Simulation summary

monoclinic Cs₂Li₂SnO₄ (space group C2/m, monoclinic) by SevenNet-l3i5+D3(BJ) (machine-learned potential) => V/N 15.2 Å³/atom
tetragonal InAl₂P₂As (space group I-4m2, tetragonal), -1.5% equibiaxial strain in (110) by SG4 => V/N 22.3 Å³/atom
monoclinic CdAu₂Ag₆Zn₃ (space group C2/m, monoclinic) by GGA-PBEsol => V/N 16.3 Å³/atom
hexagonal Ti₆PdAs₂ (space group P-62m, hexagonal) by LDA => V/N 15.4 Å³/atom
wurtzite-derived Zn₂PN₃, +2% uniaxial strain parallel to [100] by LDA => V/N 10.2 Å³/atom
rhombohedral InAl₃AsSb₃ (space group R3m, rhombohedral) by mBEEF => V/N 28.9 Å³/atom
tetragonal LaLuScCd₃ (space group I4/mmm, tetragonal) by HISS => V/N 25.7 Å³/atom
cubic LiZrRhSi (space group F-43m, cubic) by MS2 => V/N 14.6 Å³/atom
trigonal Rh₂AlSi₂ (space group P-3m1, trigonal) by HISS => V/N 14.0 Å³/atom
tetragonal SrAg₂Ge₂ (space group I4/mmm, tetragonal) by PET-OMat-S (machine-learned potential) => V/N 22.1 Å³/atom [observed: volume = 21.49 Å³/atom (diffraction)]
orthorhombic KLi₂Bi (space group Pmmn, orthorhombic) by r²SCAN => V/N 29.1 Å³/atom
delafossite AgAlO2 (space group R-3m) by MACE-MPA-0 (machine-learned potential) => V/N 11.5 Å³/atom [observed: AgAlO2 (P63/mmc): volume = 11.09 Å³/atom (diffraction)]